Computed values

the (10-14) MgHfS$_2$ surface [P6$_3$/mmc] was studied in r²SCAN, where its surface energy equals 1.16 J/m2.

Within r²SCAN, kesterite Cu$_2$ZnSiTe$_4$ is found to have a density of 5.71 g/cm³, an energy above competing phases of 9 meV/atom and a cohesive energy of 3.11 eV/atom. Experimentally, Cu2ZnSiTe4 (stannite, I-42m) has a density of 5.77 g/cm³ (300 K, X-ray).

magnesium scandium selenide [P2$_1$/c] was studied in r²SCAN, where its formation energy equals -1.76 eV/atom.

BWO [P2$_1$2$_1$2$_1$] was studied in r²SCAN, where its formation energy equals -1.79 eV/atom. In experiments on Bi2WO6 (Pca21), the formation enthalpy is -1441 kJ/mol (oxide-melt solution calorimetry).

Ni$_9$O$_{14}$ [P-1] was studied in r2SCAN+U, where its largest atomic moment equals 1.67 μB, its magnetisation equals 0.00 T and its lead of parallel spins over the best other order equals -86 meV per magnetic atom.

Within r²SCAN, Zr15O8 [P31m] is found to have a volume of 16.1 Å³/atom.

Within r²SCAN, Cu$_5$HgV$_2$O$_{12}$ [Pnn2] is found to have a volume of 9.8 Å³/atom.

VMo$_7$Ge$_4$Si$_{12}$ [P4/mmm] was studied in r²SCAN, where its formation energy equals -0.37 eV/atom.

Tl$_2$HgCdInTa$_3$O$_{14}$ [C2/m] was studied in a fit to the RPA's screening (on r2SCAN's bands), where its inverse range of the screening equals 1.37 Å⁻¹.

The (110) surface of Pb3O4 [P42/mbc] was studied in r²SCAN, where its adsorption energy of H on an anion equals -0.45 eV.

Within r²SCAN, Zr$_2$Sn [Pnma] (spin-unpolarized) is found to have a formation energy of -0.53 eV/atom.

Within r²SCAN, the (10-10) surface of Ca$_4$Ga$_6$O$_{12}$(O$_2$) [R3m] is found to have a surface energy of 1.16 J/m2.

Within r2SCAN+rVV10, CsCuBeTe$_2$ [Pbcm] is found to have a density of 5.59 g/cm³, an energy above competing phases of 14 meV/atom and a cohesive energy of 3.38 eV/atom.

Within r2SCAN+rVV10, Y$_6$HfN$_6$F$_2$ [R-3m] is found to have a bulk modulus of 143 GPa.

NaSrSbO$_4$ [P2$_1$/c] was studied in r²SCAN, where its hole self-trapping energy equals 0.93 eV and its depth of the self-trapped hole's level equals 2.23 eV.

Within r²SCAN, MgAl$_2$SiN$_4$ [Pmn2$_1$] is found to have a magnetic moment of 0.00 μB/atom.